Q: What does r2SCAN meta-GGA give for orthorhombic Pd3Co in #65?
A: The density of states within about 0.2 eV of the Fermi level is 0.965 states/eV per atom, the mean Fermi velocity is 3.376 10⁵ m/s, the spin polarisation near the Fermi level is -64.94 % and the largest spin moment on one atom is 2.297 μB.
Experiment gives Pd3Co (alloy, Fm-3m) an ordered moment of 2 μB (for Co, neutron diffuse scattering).

Task: estimate the r2SCAN meta-GGA result for orthorhombic AlFeSi2 in #63 (uniaxial strain ε = +4.5% along [001]).
Answer: density of states within about 0.2 eV of the Fermi level 0.346 states/eV per atom, energy relative to the unstrained cell 19.08 meV/atom and uniaxial stress, positive in tension 10.60 GPa

Q: What does DFT-LDA give for tetragonal Al2Rh4FeMg in #123?
A: The density of states within about 0.2 eV of the Fermi level is 0.239 states/eV per atom, the spin polarisation near the Fermi level is 5.81 % and the largest spin moment on one atom is 3.090 μB.

Q: What does DFT-LDA give for monoclinic MnWSe4 in #12?
A: The density of states within about 0.2 eV of the Fermi level is 0.656 states/eV per atom, the spin polarisation near the Fermi level is -1.23 % and the largest spin moment on one atom is 2.457 μB.

Q: What does r2SCAN meta-GGA give for monoclinic MgAgSr2 in #11?
A: The density of states within about 0.2 eV of the Fermi level is 0.756 states/eV per atom, the shear modulus (Hill average) is 7.37 GPa, the Young's modulus (Hill average) is 19.97 GPa, the Poisson's ratio (Hill average) is 0.354, the longitudinal speed of sound in a polycrystal is 3.018 km/s and the transverse speed of sound in a polycrystal is 1.433 km/s.

Q: What does DFT-LDA give for tetragonal Al2PtNi in #123 ([100], [001] shear strain component = +3%)?
A: The density of states within about 0.2 eV of the Fermi level is 0.403 states/eV per atom, the mean Fermi velocity is 6.765 10⁵ m/s, the energy relative to the unstrained cell is 4.057 meV/atom and the shear stress is 3.404 GPa.

Q: What does DFT-LDA give for tetragonal Au3RhTiHf in #99?
A: The density of states within about 0.2 eV of the Fermi level is 0.754 states/eV per atom.

Q: What does MVS give for rhombohedral Ni3Co3W2 in #155 (+0.75% (0001) biaxial strain)?
A: The density of states within about 0.2 eV of the Fermi level is 0.748 states/eV per atom.

Q: What does PBEsol+SOC give for orthorhombic Ti2NbZr3Ge4 in #38 (-0.8% (100) biaxial strain)?
A: The density of states within about 0.2 eV of the Fermi level is 0.864 states/eV per atom.

Task: estimate the sX-LDA result for cubic In2Ir in #225 (with the lattice vectors of IrPb2).
Answer: density of states within about 0.2 eV of the Fermi level 0.450 states/eV per atom and mean Fermi velocity 9.509 10⁵ m/s

Q: What does HSE06 hybrid DFT give for orthorhombic SnGa3Cu2 in #65?
A: The density of states within about 0.2 eV of the Fermi level is 0.296 states/eV per atom.

Q: What does MS2 give for MnPd6In in P4/mmm?
A: The density of states within about 0.2 eV of the Fermi level is 0.770 states/eV per atom, the spin polarisation near the Fermi level is -16.08 % and the largest spin moment on one atom is 3.996 μB.